Computed values

Na2PNbS6 (R3) by GGA-PBE => volume per atom 26 Å^3/atom
rhombohedral antimony trisulfide (No. 166) by PET-OMat-S+D3(BJ) (machine-learned potential) => volume per atom 24 Å^3/atom; vs measured: Sb2S3 (Pnma): volume = 24.25 Å³/atom (diffraction)